Calculated properties

According to PET-OMat-S (machine-learned potential), TiHf₃C₄ (Pmmm, no. 47) has a volume of 12.0 Å³/atom.

At the optPBE-vdW level, Al₂Zn₂Sr (P4/mmm, no. 123) shows a volume of 21.1 Å³/atom.

At the HSEsol level, TaNbSi₂C₄ (P3m1, no. 156) shows a volume of 12.1 Å³/atom.

According to BEEF-vdW, Cd₃Ir₂Fe (P4/mmm, no. 123) (remark: not the ground state) has a volume of 17.3 Å³/atom.

At the MACE-MPA-0 (machine-learned potential) level, TlBr₂I (P6₃/mmc, no. 194) (remark: doubtful: it relaxed to a cell whose proportions differ from the given one's by over 8%) shows a volume of 53.2 Å³/atom.

According to DFT (r2SCAN), Al₃GaN₄ (R3m, no. 160) (biaxially strained by +2% in the (0001) plane) has a volume of 11.0 Å³/atom.

According to DFT (r2SCAN), half-Heusler HfPtGe (F-43m) has a volume of 19.2 Å³/atom.

According to DFT (PBEsol), CSi₂ (P2/m, no. 10) has a volume of 12.8 Å³/atom.

At the PET-OMat-S (machine-learned potential) level, In₂NiAgAu₂ (C2, no. 5) shows a volume of 18.8 Å³/atom.

At the DFT (r2SCAN) level, Heusler GaMnCo₂ (Fm-3m, no. 225) (ε_[110] = +0.8%, uniaxial) shows a volume of 11.5 Å³/atom.

At the HISS level, Fe₂Si (P-3m1, no. 164) (biaxially strained by +1% in the (0001) plane) (remark: doubtful) shows a volume of 12.1 Å³/atom.

At the MS0 level, Ta₄CN (I-4m2, no. 119) shows a volume of 13.4 Å³/atom.

At the vdW-DF-cx level, TaCu2 (Fmmm) shows a volume of 13.6 Å³/atom.

According to DFT (r2SCAN), GaTaHf (P4/nmm, no. 129) has a volume of 18.5 Å³/atom.

At the DFT (r2SCAN) level, Ga₂Ru₃Ta (P4/mmm, no. 123) shows a volume of 14.3 Å³/atom.

According to DFT (r2SCAN), Cu2ZnSiS4 (Pc) (-1% uniaxial strain along [100]) has a volume of 17.8 Å³/atom. As measured, unstrained Cu2ZnSiS4 (Pmn21) has a volume of 18.26 Å³/atom (296 K, diffraction).